## AgTi in Cmme, on the lattice of MgTi
r²SCAN results
average nearest-neighbor distance ⟨dNN⟩: 2.841 Å
Ag-site bond length averaged over the 12 nearest neighbours: 3.111 Å

## RbYS2 in P63/mmc, +0.75% biaxial strain in the (10-10) plane
HSE results
cell length c: 15.43 Å
volumetric mass density: 3.585 g cm⁻³
average nearest-neighbor distance ⟨dNN⟩: 2.909 Å
distance from sulfur to the closest atom in its first coordination shell: 2.764 Å
longest S–X distance (X = first-shell neighbor): 2.776 Å
lattice strain perpendicular to the (10-10) planes: -0.425 %

## magnesium indium selenide (MgIn2Se4) in I-42m
LDA results
calculated direct gap Eg,dir: 0.904 eV

## BaSr5SO3Te2 in Cm
WC results
calculated band gap Eg: 1.13 eV

## PbHgSSe in P3m1
TM results
enthalpy of formation: -0.32 eV/atom

## AgCuSn2 in P4/mmm
r²SCAN results
mean atomic volume: 20.1 Å^3/atom

## Na2TlPSe4 in I-42m
GGA-PBEsol results
enthalpy of formation: -0.56 eV/atom

## TlPS3 in Immm
GGA-PBEsol results
enthalpy of formation: -0.34 eV/atom

## 1T-titanium(IV) telluride in P-3m1
r2SCAN+rVV10 results
density of states N(E) averaged over approximately EF ± 0.4 eV: 0.464 states/eV per atom

## magnesium metavanadate (MgV2O6) in C2/m, -3.6% uniaxial strain along [100]
GGA-PBEsol results
remark: doubtful: a label or description may not fit the structure that was computed
mean atomic volume: 12.7 Å^3/atom
experiment: unstrained MgV2O6 (C2/m): volume = 11.28 Å³/atom (diffraction)

## MgAuCuSn in F-43m, on the lattice of MgNiCuSn
r²SCAN results
softest optical mode frequency at q = 0 (negative if unstable): 116.2 cm⁻¹

## Co3IrGe4 in Pm
PET-OMat-S (machine-learned potential) results
remark: doubtful: it relaxed to a cell whose proportions differ from the given one's by over 8%
mean atomic volume: 14.1 Å^3/atom

## SnGe3O6 in R3
optB88-vdW results
mean atomic volume: 14.7 Å^3/atom

## Ta3Cd in Cmmm
MS-B86bl results
calculated band gap Eg: 0.00 eV

## KPbIrH6 in P3m1
GGA-PBEsol results
elastic stiffness constant C33: 18.59 GPa
elastic stiffness constant C44: 4.28 GPa
ν_VRH: 0.286
isotropic aggregate VP: 2.207 km/s
transverse elastic wave velocity in the polycrystal: 1.208 km/s
Debye temperature ΘD from the average sound velocity: 171.3 K

## Cs2SI4Br2 in I4/mmm
GGA-PBEsol results
Hill shear modulus: 6.10 GPa
Hill-averaged Young's modulus: 15.67 GPa
elastic stiffness constant C11: 24.41 GPa
elastic stiffness constant C12: 5.90 GPa
elastic stiffness constant C13: 7.65 GPa
elastic stiffness constant C33: 18.13 GPa

## KMgSb in P4/nmm
GGA-PBEsol results
calculated band gap Eg: 1.30 eV

## iron monoboride (FeB) in Cmcm, -1.2% biaxial strain in the (001) plane
r²SCAN results
a: 2.871 Å
lattice constant b: 7.503 Å
cell length c: 2.943 Å
volumetric mass density: 6.984 g cm⁻³
average nearest-neighbor distance ⟨dNN⟩: 1.960 Å
distance from iron to the closest atom in its first coordination shell: 2.140 Å
experiment: FeB (Cmcm): a = 2.951, b = 7.564, c = 2.953 Å (powder, X-ray diffraction, on the paper's own axes); unstrained FeB (Pnma): density = 6.75 g/cm³

## WMoS3Te in P3m1
HSE03 results
calculated direct gap Eg,dir: 0.865 eV

## L12 HfPt3 in Pm-3m, -2.25% biaxial strain in the (001) plane, other dimensions held
r2SCAN+D3(BJ)-ATM+SOC results
density of states N(E) averaged over approximately EF ± 0.2 eV: 0.051 states/eV per atom
E_strain: 31.56 meV per atom
direction-averaged in-plane stress σip (positive for tension): -14.96 GPa

## SrMgZnGa2 in I-4m2, +0.75% biaxial strain in the (110) plane
PET-MAD-S 1.6 (machine-learned potential) results
mean atomic volume: 22.1 Å^3/atom

## Hf2ZrS4Se2 in Cm
rVV10 results
mean atomic volume: 23.9 Å^3/atom

## GaAl3N3P in Amm2, at 15 GPa
r²SCAN results
a: 3.214 Å
lattice constant b: 6.540 Å
cell length c: 8.936 Å
volumetric mass density: 3.955 g cm⁻³
average nearest-neighbor distance ⟨dNN⟩: 1.932 Å
distance from nitrogen to the closest atom in its first coordination shell: 1.886 Å

## Y2Co2RhSi in C2/m
r²SCAN results
remark: without LO-TO splitting
highest-frequency Γ mode without LO–TO splitting: 327 cm⁻¹